Calculated properties

Li$_{4}$Mg$_{2}$AuGa (R3m, no. 160), (11$\bar{2}$0) surface plane, 9.2 Å thick layer; WC (remark: doubtful: it includes the strain energy of another functional's geometry); γ$_{surf}$: 0.92 J/m2
InGaSc2O6 (Cm); DFT (PBE); mean interatomic distance between scandium and its 4 nearest neighbouring atoms: 2.078 Å
Au$_{2}$Ag$_{7}$InSn$_{2}$ (Amm2, no. 38); PET-MAD-S 1.6 (machine-learned potential); formation energy per atom: 0.07 eV/atom
HfZrSnSe$_{2}$S$_{4}$, 2D sheet; r2SCAN meta-GGA (remark: doubtful: it includes the strain energy of another functional's geometry); mixing energy relative to isostructural HfZrSnSe$_{6}$ and HfZrSnS$_{6}$ sheets: -0.361 meV per atom
In$_{2}$AlN$_{3}$ (P3m1, no. 156), neutral Al-site vacancy (V$_{\mathrm{Al}}$), 24-site supercell, all Δμ = 0 relative to the elemental phases; DFT (PBEsol); energy of formation: 8.18 eV
Hf2Au, (001) film, about 12 Å thick; DFT (PBE); D(E) averaged from about 0.2 eV below to about 0.2 eV above E$_{F}$: 1.398 states/eV per atom
4H-gallium monoselenide, 2D sheet, 2 layers thick; DFT-LDA; calculated bandgap energy: 1.48 eV; vs measured: GaSe (P63mc): band gap = 2.3 eV (film, 3 layers, 77 K, scanning tunnelling spectroscopy)
Na$_{5}$ClBr$_{4}$ (I4/mmm, no. 139), (100) surface plane, 4.2 Å thick layer; DFT (PBE); EA: 2.30 eV
RuIr$_{3}$O$_{8}$ (Cmmm, no. 65), O-site F (F$_{\mathrm{O}}$) (site 3 of 3), dopant: F, 6.25%; DFT (PBE); D(E) averaged from about 0.4 eV below to about 0.4 eV above E$_{F}$: 0.493 states/eV per atom
magnesium monoxide (MgO), thin (110)-oriented layer, ca. 12 Å thick, outermost magnesium exchanged for zinc; HSE06@PBE; IP: 7.14 eV
Li2Ga2AlGe (P1); r²SCAN+rVV10; D(E) averaged from about 0.4 eV below to about 0.4 eV above E$_{F}$: 0.245 states/eV per atom
potassium chloropalladite (K$_{2}$PdCl$_{4}$) (P4/mmm, no. 123), neutral Cl-site vacancy (V$_{\mathrm{Cl}}$), in-plane strain: +0.75% biaxial, plane: (001), cell size: 28 atoms, μ$_{i}$ = μ$_{i}$(pure element); DFT (PBEsol); energy of formation: 2.51 eV
In$_{3}$AsSb$_{2}$ (P$\bar{3}$m1, no. 164); MACE-MPA-0 (machine-learned potential); atomic volume: 26.9 A^3/atom
rutile SnO2 (P42/mnm), Fe substituting for Sn, 1 in 8; DFT (PBE) (remark: doubtful); energy of substitution: 2.14 eV
rock-salt NbC (Fm-3m); PW91; D(E) averaged from about 0.2 eV below to about 0.2 eV above E$_{F}$: 0.372 states/eV per atom; average Fermi velocity: 7.955 10⁵ m/s
Sn$_{3}$SiO$_{8}$ (P2, no. 3); PBE0@PBE; calculated bandgap energy: 4.17 eV